DFT results

## InSe, substitutional germanium impurity at the indium site (Ge$_{\mathrm{In}}$) in a sheet, substituted fraction x = 1/24
HSE06+D3(BJ) results
largest spin moment on one atom: 0.108 μB

## rock-salt AlN
PET-OMAD-S+D3(BJ) (machine-learned potential) results
shear modulus (Hill average): 236.6 GPa
Young's modulus (Hill average): 547.4 GPa
elastic constant C11: 480.1 GPa
elastic constant C12: 158.8 GPa
elastic constant C44: 306.7 GPa
Poisson's ratio (Hill average): 0.157
experiment: AlN (P63mc): shear modulus = 131 GPa (ceramic, average over several tests, plate impact tests), Young's modulus = 320 GPa (ceramic, 170 W/m/K grade substrate), Poisson's ratio = 0.237 (ceramic, sintered, 4-6 um grains, 1-2% voids)

## Li$_{4}$Zn$_{4}$AsP$_{3}$ (No. 215)
MACE-MPA-0 (machine-learned potential) results
shear modulus (Hill average): 41.76 GPa
Young's modulus (Hill average): 104.2 GPa
highest zone-centre vibration of the computed cell: 354.8 cm⁻¹
energy of mixing from LiZnP and LiZnAs in the F-43m structure: 1.455 meV/atom
Poisson's ratio (Hill average): 0.248
longitudinal speed of sound in a polycrystal: 5.672 km/s

## TaWN$_{2}$ (No. 44), (100) surface plane, film thickness 7.3 Å
GGA-PBEsol results
density of states within about 0.2 eV of the Fermi level: 0.431 states/eV per atom

## InGaSSe (No. 164), 2D form, number of layers: 1
PBE+D3(BJ) results
energy of formation: -0.50 eV per atom

## CaB$_{6}$ (No. 221), (110) surface plane, film thickness 5.9 Å
GGA-PBEsol results
remark: doubtful: it includes the strain energy of another functional's geometry
surface energy: 3.03 J/m²

## Mn$_{3}$As$_{2}$ (No. 12), (010) surface plane, film thickness 6.9 Å
MACE-MPA-0 (machine-learned potential) results
surface energy: 1.06 J/m²

## stishovite (SiO$_{2}$) (No. 136), substitutional phosphorus impurity at the oxygen site (P$_{\mathrm{O}}$), substituted fraction x = 1/16
MS2 results
net spin moment of the cell: 1 μB
largest spin moment on one atom: 0.418 μB

## CdZnSe$_{2}$ (No. 160), (11$\bar{2}$0) surface plane, film thickness 8.4 Å
GGA-PBE results
computed smallest direct gap: 1.549 eV
experiment: bulk CdZnSe2 (alloy, F-43m): band gap = 2.1 eV (experimental value quoted from Adachi's 2009 compilation)

## LiBiSeTe (No. 31)
GGA-PBEsol results
bulk modulus: 30 GPa

## SnCdSeTe (R3m), (11-20) surface, 4.3 Å film
r²SCAN+SOC results
electron affinity: 3.32 eV

## α-TiCl$_{3}$
rev-vdW-DF2 results
largest spin moment on one atom: 0.833 μB

## W$_{2}$MoS$_{6}$ (No. 8), 2D form, 2-layer
PBE+D3(BJ) results
remark: doubtful
ionization potential: 5.24 eV

## ScInAl$_{2}$N$_{4}$ (No. 156), (11$\bar{2}$0) surface plane, film thickness 8.3 Å
r²SCAN+D3(BJ) results
surface energy: 1.79 J/m²

## HfTiO$_{4}$ (No. 11), (010) surface plane, film thickness 3.8 Å
PBEsol+U results
ionization potential: 7.61 eV

## rock-salt MgSe (Fm-3m), (001) surface, 16.3 Å film
r²SCAN results
mean distance to the nearest neighbour: 2.688 Å
distance between the film's outermost nuclei: 13.85 Å
shortest distance between two atoms: 2.612 Å

## HfWN$_{2}$ (No. 187)
GGA-PBE results
lattice constant a: 2.965 Å
lattice constant c: 5.753 Å

## GeS (No. 160), neutral vacancy on the germanium sublattice (V$_{\mathrm{Ge}}$), calculated in a cell of 32 atoms
optB88-vdW results
computed gap between filled and empty levels: 0.000 eV

## HfZrTiGeO$_{8}$ (No. 82)
GGA-PBE results
elastic constant C33: 288.1 GPa
elastic constant C44: 36.74 GPa
highest zone-centre vibration of the computed cell: 748.7 cm⁻¹
energy of mixing from HfZrGe2O8 and HfZrTi2O8 in the I-4 structure: -8.658 meV/atom
Poisson's ratio (Hill average): 0.378
longitudinal speed of sound in a polycrystal: 6.423 km/s

## Ti$_{2}$InC MAX phase, (11$\bar{2}$0) surface plane, film thickness 6.2 Å
r²SCAN results
remark: doubtful: it includes the strain energy of another functional's geometry
surface energy: 2.32 J/m²

## TiO, (11$\bar{2}$0) surface slab, approximately 8 Å thick, with Co on the outermost Ti sites
GGA-PBEsol results
net moment: 0.24 μB per atom

## chalcopyrite MgSiP$_{2}$ (No. 122), neutral vacancy on the phosphorus sublattice (V$_{\mathrm{P}}$), pure-element reservoirs, 32-atom supercell
DFT-LDA results
remark: doubtful: it includes the strain energy of another functional's geometry
defect formation energy: 3.11 eV

## PbSnSe2 (P4/nmm), (100) surface, 6.5 Å film
DFT-LDA results
electron affinity: 4.33 eV

## Al$_{4}$B$_{4}$N$_{4}$AsP$_{3}$ (No. 187)
PBE+D3(BJ) results
energy of formation: -0.38 eV per atom